Formula  Symmetry  Case  Functional  Remark  Result  experiment
ordered Cs$_{0.4}$Li$_{0.6}$Br  C2/m  point defect $\mathrm{Te_{Br}}$ (4-fold site), 1 in 15  DFT-HSE06  -  computed widest gap in the density of states around E$_{F}$ 2.534 eV; computed electronic gap between occupied and empty levels 1.611 eV; total magnetic moment per cell 1 μB; largest atomic spin magnetic moment 0.462 μB  -
TlInBr$_{3}$  R3  -  WC  -  computed widest gap in the density of states around E$_{F}$ 1.566 eV; computed electronic gap between occupied and empty levels 1.566 eV  -
MgCN2  R-3m  -  HSEsol  -  computed widest gap in the density of states around E$_{F}$ 4.978 eV; computed electronic gap between occupied and empty levels 4.978 eV  -
ordered ZnS$_{0.75}$Se$_{0.25}$  P6$_{3}$mc  point defect $\mathrm{Te_{Se}}$, 1 in 6  RS-DDH  -  computed widest gap in the density of states around E$_{F}$ 2.439 eV; computed electronic gap between occupied and empty levels 2.439 eV  -
Y5ScN6  C2/m  In substituting for Y (site 3 of 3), 1 in 15  CAM-B3LYP  -  computed widest gap in the density of states around E$_{F}$ 4.120 eV; computed electronic gap between occupied and empty levels 4.120 eV  -
Rb$_{3}$NiO$_{2}$  P4$_{1}$2$_{1}$2  -  r2SCAN+rVV10  -  computed widest gap in the density of states around E$_{F}$ 0.742 eV; computed electronic gap between occupied and empty levels 0.742 eV  -
Ga$_{4}$AlP$_{3}$As$_{2}$  Cm  -  TASK  -  computed widest gap in the density of states around E$_{F}$ 2.225 eV; computed electronic gap between occupied and empty levels 2.225 eV  -
chalcopyrite silver gallium selenide  -  point defect $\mathrm{Hg_{Ag}}$, 25% Hg  DFT-HSE06  -  computed widest gap in the density of states around E$_{F}$ 0.738 eV; computed electronic gap between occupied and empty levels 0.000 eV  undoped AgGaSe2 (I-42d): band gap = 1.7 eV (optical absorption edge)
potassium tetrafluoroargentate(III) (KAgF$_{4}$)  I4/mcm  point defect $\mathrm{O_{F}}$, 3.12% O  DFT-HSE06  -  computed widest gap in the density of states around E$_{F}$ 3.119 eV; computed electronic gap between occupied and empty levels 3.119 eV; total magnetic moment per cell 1 μB; largest atomic spin magnetic moment 0.895 μB  -
cotunnite hafnium oxide  -  point defect $\mathrm{Gd_{Hf}}$, 6.25% Gd  DFT-r2SCAN  -  computed widest gap in the density of states around E$_{F}$ 3.968 eV; computed electronic gap between occupied and empty levels 0.000 eV  undoped HfO2 (phase not stated): band gap = 5.8 eV
MgGa$_{2}$HfO$_{6}$  R3  point defect $\mathrm{Zn_{Mg}}$, 1 in 4  DD-RSH-CAM  -  computed widest gap in the density of states around E$_{F}$ 6.631 eV; computed electronic gap between occupied and empty levels 6.631 eV  -
Mg$_{2}$SnZnO$_{4}$  Pm  point defect $\mathrm{Li_{Mg}}$ (site 2 of 2), 25% Li  DFT (LDA)  -  computed widest gap in the density of states around E$_{F}$ 0.321 eV; computed electronic gap between occupied and empty levels 0.000 eV  -
cadmium orthosilicate (Cd$_{2}$SiO$_{4}$)  Fddd  point defect $\mathrm{V_{O}}^{0}$, 28-atom cell  rMS-RPBEl  -  computed widest gap in the density of states around E$_{F}$ 1.815 eV; computed electronic gap between occupied and empty levels 1.815 eV  -
Sn$_{3}$PS$_{4}$F$_{3}$  R3  point defect $\mathrm{H_{i}}^{0}$, 33-atom cell  BEEF-vdW  -  computed widest gap in the density of states around E$_{F}$ 1.721 eV; computed electronic gap between occupied and empty levels 0.040 eV  -
Pb$_{2}$SnSTe$_{2}$  P3m1  point defect $\mathrm{Cu_{Pb}}$ (next to 6 Te), 1 in 8  DFT-HSE06  -  computed widest gap in the density of states around E$_{F}$ 0.813 eV; computed electronic gap between occupied and empty levels 0.000 eV  -
beta-KP2SbSe6  P21  -  DFT-r2SCAN  -  computed widest gap in the density of states around E$_{F}$ 2.149 eV; computed electronic gap between occupied and empty levels 2.149 eV  -
CsAuC$_{2}$  P4/mmm  -  DFT-HSE06  -  computed widest gap in the density of states around E$_{F}$ 2.878 eV; computed electronic gap between occupied and empty levels 2.878 eV  -
Rb2NiBr4Cl2  I4/mmm  neutral Rb interstitial, 36-atom cell  DFT-HSE06  doubtful: a missing or small moment may come from starting with too little spin, or none  computed widest gap in the density of states around E$_{F}$ 0.414 eV; computed electronic gap between occupied and empty levels 0.000 eV  -
InGa$_{6}$P$_{3}$As$_{4}$  R3m  point defect $\mathrm{As_{P}}^{0}$ (site 2 of 3), 42-atom cell  DFT-HSE06  -  computed widest gap in the density of states around E$_{F}$ 1.420 eV; computed electronic gap between occupied and empty levels 1.420 eV  -
wurtz-stannite copper zinc silicon sulfide  -  -  PBE0  -  computed widest gap in the density of states around E$_{F}$ 3.375 eV; computed electronic gap between occupied and empty levels 3.375 eV  band gap = 3.04 eV (orthorhombic, wurtzite-derived)
BaSi4O9  P-6c2  Sb substituting for Si (6-fold site), 1 in 8  PBEsol+D3(BJ)  -  computed widest gap in the density of states around E$_{F}$ 2.358 eV; computed electronic gap between occupied and empty levels 0.095 eV  -
Ag3PS4  Pmn21  In substituting for Ag (site 1 of 2), 1 in 12  DFT-PBEsol  -  computed widest gap in the density of states around E$_{F}$ 1.322 eV; computed electronic gap between occupied and empty levels 1.322 eV  undoped Ag3PS4 (Pmn21): band gap = 2.43 eV (powder, diffuse reflectance)
zirconium(IV) nitride (Zr$_{3}$N$_{4}$)  R-3m  point defect $\mathrm{C_{N}}$ (3-fold site), 1 in 28  r2SCAN+D3(BJ)-ATM  -  computed widest gap in the density of states around E$_{F}$ 1.327 eV; computed electronic gap between occupied and empty levels 0.000 eV  undoped Zr3N4 (phase not stated): band gap = 2.2 eV (approximate value)
TlSnGaF$_{6}$  P3  -  DFT-HSE06  -  computed widest gap in the density of states around E$_{F}$ 5.451 eV; computed electronic gap between occupied and empty levels 5.451 eV  -